Computed values

With MN12-SX, we obtain for RuGa2 (space group #70) (+1% equibiaxial strain in (100)) a calculated lowest direct band-gap energy E_dir of 1.511 eV. With r2SCAN, we obtain for CaSe2 (space group #15) a calculated lowest direct band-gap energy E_dir of 0.673 eV. Calculations on NaLiCdO2 (space group P3m1) (+1.5% biaxial strain in the (11-20) plane) with r2SCANh yield a calculated lowest direct band-gap energy E_dir of 2.175 eV. With HISS, we obtain for In2AlBAs4 (space group #38) (constrained to the In2AlBP4 lattice) a calculated lowest direct band-gap energy E_dir of 0.784 eV. With HSE06, we obtain for ZnGeAs2 (space group #33) a calculated lowest direct band-gap energy E_dir of 1.122 eV. When ZnGeAs2 (I-42d) is measured, the band gap is 1.15 eV. Calculations on ScLuO3 (space group P-6m2) with HLE17 yield a calculated lowest direct band-gap energy E_dir of 2.933 eV. With HSE06, we obtain for Ba4Zn2As3P (space group #8) a calculated lowest direct band-gap energy E_dir of 1.346 eV. With BEEF-vdW, we obtain for SrCO3 (space group #160) (-1% strain applied along the [1-100] axis) a calculated lowest direct band-gap energy E_dir of 4.710 eV. Calculations on Cd3SeTe2 (space group #44) with HSE06 yield a calculated lowest direct band-gap energy E_dir of 1.367 eV. With WC, we obtain for Sc3GaN4 (space group #65) (-1.5% (010) biaxial strain, out-of-plane dimension fixed) a calculated lowest direct band-gap energy E_dir of 0.399 eV. With HSE06, we obtain for Mg2HgZnS4 (space group #115) a calculated lowest direct band-gap energy E_dir of 2.653 eV and a reciprocal of the direction-averaged inverse hole effective mass of 0.584 m0. With DD-RSH-CAM, we obtain for CaMg2N2 (space group #164) (-0.75% strain applied along the [0001] axis) a calculated lowest direct band-gap energy E_dir of 3.605 eV. In experiments on unstrained CaMg2N2 (P-3m1), the band gap is 3.25 eV (powder, optical reflectance). Calculations on NaAg2ScCl6 (space group #148) with HSE06 (remark: doubtful: the cell may not be fully relaxed) yield a calculated lowest direct band-gap energy E_dir of 4.788 eV. Calculations on BaSbAuTe3 (space group #11) with HSE06 yield a calculated lowest direct band-gap energy E_dir of 0.974 eV. With GW (G₀W₀@HSE06), we obtain for CaGeAs2O8 (space group #12) a calculated lowest direct band-gap energy E_dir of 6.372 eV. With HSE06, we obtain for Ca3AsBr3 (space group #221) a calculated lowest direct band-gap energy E_dir of 2.548 eV. With HSE06, we obtain for LiAuF4 (space group I4/mcm) a calculated lowest direct band-gap energy E_dir of 4.201 eV. Calculations on Au2Tl2I3Br5 (space group #1) with r2SCAN yield a calculated lowest direct band-gap energy E_dir of 0.760 eV. Calculations on CsRbThPbS4 (space group #10) with r2SCAN+SOC yield a calculated lowest direct band-gap energy E_dir of 2.443 eV. Calculations on MgZnO2 (space group #65) with LDA yield a calculated lowest direct band-gap energy E_dir of 2.042 eV. Experimentally, MgZnO2 (alloy, P63mc) has a band gap of 4.5 eV (film). With QSGW, we obtain for AgF2H (space group P63/mmc) a calculated lowest direct band-gap energy E_dir of 6.762 eV. Calculations on HgMg3SeTe3 (space group P3m1) with PBEsol yield a calculated lowest direct band-gap energy E_dir of 0.614 eV. With LDA, we obtain for Cs3AuI2 (space group #139) (constrained to the Rb3AuI2 lattice) a calculated lowest direct band-gap energy E_dir of 2.366 eV. With B3LYP, we obtain for In2AlP3 (space group #44) a calculated lowest direct band-gap energy E_dir of 2.426 eV.